DFT results

crystal  symmetry  system  method  remark  result  observed
CdZn3Sn2O8  R-3m  neutral Sn vacancy, 28-atom cell  SOGGA11  -  computed widest gap in the density of states around E_F 0.569 eV; computed E_LUMO − E_HOMO 0.000 eV  -
B6P2AsSb3  P3m1  -  DFT-HSE06  -  computed widest gap in the density of states around E_F 0.997 eV; computed E_LUMO − E_HOMO 0.997 eV  -
Ti3GeO8  P-4m2  neutral Ge vacancy, 48-atom cell  DFT-r2SCAN  -  computed widest gap in the density of states around E_F 1.541 eV; computed E_LUMO − E_HOMO 0.054 eV  -
Hf2TiS4Se2  -  two-dimensional (2D) nanosheet  optPBE-vdW  -  computed widest gap in the density of states around E_F 0.351 eV; computed E_LUMO − E_HOMO 0.351 eV  -
SbS2  C2/m  Te substituting for S (site 1 of 4), 4.17% Te  PBEsol+D3  -  computed widest gap in the density of states around E_F 0.993 eV; computed E_LUMO − E_HOMO 0.993 eV  -
chalcopyrite CuBS2  -  zirconium substituting for copper, 1 in 10  DFT-HSE06  doubtful: the moment doesn't fit the electron count, so bands are partly filled on this k-mesh  computed widest gap in the density of states around E_F 1.387 eV; computed E_LUMO − E_HOMO 0.000 eV; total magnetic moment per cell 2.25 Bohr magnetons; highest spin magnetic moment among all atomic sites 1.130 Bohr magnetons  CuBS2 (I-42d): optical gap 3.61 eV (at an unstated temperature, by diffuse reflectance, on a powder)
InP  -  boron substituting for indium, 1 in 16  DSH  -  computed widest gap in the density of states around E_F 1.472 eV; computed E_LUMO − E_HOMO 1.472 eV  undoped InP (F-43m): band gap 1.35 eV (300 K)
antifluorite Mg2C  -  -  DFT-HSE06  -  computed widest gap in the density of states around E_F 1.399 eV; computed E_LUMO − E_HOMO 1.399 eV  -